Calculated properties

Compound, Space group, System, measured, Method, Remark, Result
Y2MgZrO6, P2_1/c, -, -, PBE, doubtful, directional harmonic mean hole mass ⟨1/mh*⟩⁻¹ 1.301 mₑ
Zn6S5Se, P3m1, +1.5% (0001) biaxial strain, -, PBEsol, -, directional harmonic mean hole mass ⟨1/mh*⟩⁻¹ 0.402 mₑ; energy relative to the unstrained structure 3.821 meV per atom; ⟨σ∥⟩ (tension positive) 2.214 GPa
Mg2SSe, P-4m2, under uniaxial strain of +1% in the [110] direction, -, PBEsol, -, lowest zone-centre optic mode frequency (negative when imaginary) 96.89 1/cm; mean clamped-ion dielectric constant 4.437; polarization-averaged long-wavelength refractive index 2.107
LiNiGe, Pnma, -, -, PBE, -, E_form -0.38 eV/atom
ZnPd5Br2, -, nanosheet, -, r2SCAN, -, N(E) within ~0.2 eV of EF 0.785 states/eV per atom
ScTaFe3Pt3, P-4m2, -, -, LDA, -, net spin moment 0.71 μB/atom
CuAu-I ordered GaInAs2, -, +1% (001) biaxial strain, "Ga0.5In0.5As (alloy, F-43m): band gap 0.72 eV (polycrystal, 300 K, direct, n = 5e16 to 2.5e18 cm-3, photoconductivity)", r2SCAN0, -, theoretical minimum direct energy gap 1.543 eV
Ba2Sn2Se3Te3, Cm, -, -, PBEsol, -, E_form -0.80 eV/atom
MnAlF5, Cmcm, magnetic ordering: ferromagnetic, -, PBEsol, -, E_form -2.93 eV/atom
BiNbAs2Cl2, P-6m2, -, -, rev-vdW-DF2, doubtful: it includes the strain energy of another functional's geometry, E_form -0.25 eV/atom
SrCaCd4Bi4, P2/m, -1.5% biaxial strain in the (001) plane, -, PBEsol, -, volume per atom 30.1 Å3/atom
Li6MnV2F18, P1, -, -, PBE+U, -, net spin moment 0.11 μB/atom
ScAlN2, P4/mmm, -, -, PBEsol, doubtful, mean clamped-ion dielectric constant 10.53
AlCo, Pm-3m, on the lattice of TiCo, "unstrained AlCo (Pm-3m): Debye temperature 630 K (calorimetric, adiabatic low-temperature calorimetry)", PBEsol, -, C44 104.2 GPa; maximum atom-resolved spin moment 0.000 μB; Poisson's ratio from the Hill-averaged bulk and shear moduli 0.210; vL (polycrystal) 6.304 km s⁻¹; polycrystalline transverse sound velocity 3.820 km s⁻¹; Debye characteristic temperature from elastic data 538.3 K
Al2AsP, P-4m2, -, -, PBE+D3(BJ), -, low-frequency dielectric constant 10.7
Ge2InSbTe5, P3m1, -, "Ge2InSbTe5 (trigonal, P-3m1): density 6.4356 g/cm³ (X-ray density from lattice parameters)", rev-vdW-DF2, -, cell length a 4.244 Å; unit-cell edge length c 17.17 Å; calculated density 6.321 g/cc; ⟨dNN⟩ 2.932 Å
HfZrTi2O8, Pm, -, -, r2SCAN, -, volume per atom 10.8 Å3/atom
InAlP2, R3m, -, -, PBE, -, directional harmonic mean hole mass ⟨1/mh*⟩⁻¹ 0.298 mₑ
Se, Pmma, "+2.4% biaxial strain in the (100) plane, other dimensions held", -, PBEsol, -, N(E) within ~0.2 eV of EF 0.512 states/eV per atom; energy relative to the unstrained structure 10.53 meV per atom; ⟨σ∥⟩ (tension positive) 3.418 GPa
SrPbTi2O6, I-42m, -, Pb0.5Sr0.5TiO3 (alloy): optical gap 3.55 eV (film), PBE+U, -, theoretical band-gap energy 2.30 eV
Sn2GeSi, P3m1, -, -, SevenNet-0 (machine-learned potential), -, lowest zone-centre optic mode frequency (negative when imaginary) 46.87 1/cm
corundum (Al2O3), -, -, volume 8.50 Å³/atom (diffraction), WC, -, volume per atom 8.6 Å3/atom
InGaSSe, R3m, "+3% uniaxial strain along [11-20], other dimensions held", -, PBE+D3, -, theoretical band-gap energy 0.61 eV
NiZnTe2, R3m, -, -, LDA, -, volume per atom 24.0 Å3/atom
CaCr2O4, Fd-3m, spins alternating (001) planes, -, LDA+U, doubtful: it includes the strain energy of another functional's geometry, energy relative to the FM-initialized state 38.75 meV per Cr atom
Al2AsSb, P3m1, -, -, PET-OMat-S+D3(BJ) (machine-learned potential), without LO-TO splitting, highest optical phonon frequency at Γ 374 1/cm
ScPbAsI2, P-6m2, -, -, r2SCAN+rVV10, -, theoretical band-gap energy 1.19 eV
TiSiC2, P3m1, +1% (0001) biaxial strain, -, LDA, -, lattice strain Δd/d0 of the (0001) planes -0.618 %
PbHfO2S, P4/mmm, at 3 GPa, -, LDA, -, C33 257.0 GPa; C44 31.41 GPa
In2Al2AsPSb2, Pmm2, "-4.5% uniaxial strain along [100], other dimensions held", -, PBE, -, ⟨dNN⟩ 2.539 Å; d_min(In–first shell) 2.595 Å; longest In–neighbour distance in the first coordination sphere 2.772 Å
Mg2GaVP4, I-4, +1% biaxial strain in the (100) plane, -, PET-OMAD-S (machine-learned potential), -, lowest zone-centre optic mode frequency (negative when imaginary) 86.26 1/cm
CuInW2O8, C2/c, "[001], [010] shear strain component = +6.75%", -, PBEsol, -, directional harmonic mean hole mass ⟨1/mh*⟩⁻¹ 1.461 mₑ; energy relative to the unstrained structure 10.74 meV per atom; shear stress τ 4.388 GPa